Crystal	Symmetry	System	Functional	Remark	Result	measured
BaSrCaAs2	Cmc2_1	-	DFT (PBEsol)	doubtful	low-frequency dielectric constant 18.4	-
KRbAl2O4	I-4	-	r2SCAN meta-GGA	-	m_e* 0.41 mₑ	-
RaMgPH	P3m1	+1% biaxial strain in the (0001) plane	HSE06 hybrid DFT	-	cell volume per atom 22.8 Å^3/atom	-
rock-salt InSe	Fm-3m	-	rVV10	-	cell volume per atom 26.8 Å^3/atom	-
Sc3Al2N5	I4/mmm	-	r2SCAN meta-GGA	-	E_form -1.76 eV atom⁻¹	-
Zr3VO	Pm-3m	-	PET-OMat-S (machine-learned potential)	-	lowest zone-center optical phonon frequency (negative if imaginary) 142.9 cm^-1	-
GeSi11	P3m1	-	DFT (PBEsol)	doubtful: the gap is so narrow that the bands may be inverted	directionally averaged hole effective mass (harmonic mean) 0.241 mₑ	-
RbNaS	P4/nmm	-	r2SCAN meta-GGA	-	cell volume per atom 27.8 Å^3/atom	volume = 27.78 Å³/atom (diffraction)
Cd5Hg2S6Se	Imm2	-2% uniaxial strain along [100]	DFT (PBEsol)	-	cell volume per atom 25.2 Å^3/atom	-
MoPtAl2	P4/mmm	-	HISS	doubtful: differences from other cells or methods may come from unequal k-meshes, smearings or other settings	stiffness matrix element C44 81.23 GPa	-
CaBaTi2O6	Amm2	-	DFT (PBEsol)	without LO-TO splitting	top zone-centre optical mode 788 cm^-1	-
K2SrGeCl6	R3	-	evGW0@PBEsol	-	theoretical min. direct gap 6.149 eV	-
HfNbV2C4	Pmm2	with the lattice vectors of HfNbTi2C4	rev-vdW-DF2	-	N(E) within ~0.2 eV of E_F 0.463 states/eV per atom	-
Hf3Sc5In	Imm2	-	r2SCAN+SOC	doubtful: it includes the strain energy of another functional's geometry	E_form -0.04 eV atom⁻¹	-
BaPbSe2	P6_3/mmc	-	MACE-MPA-0 (machine-learned potential)	-	cell volume per atom 33.6 Å^3/atom	-
HfTiSn2C4	P3m1	-	optPBE-vdW	-	E_form 0.24 eV atom⁻¹	-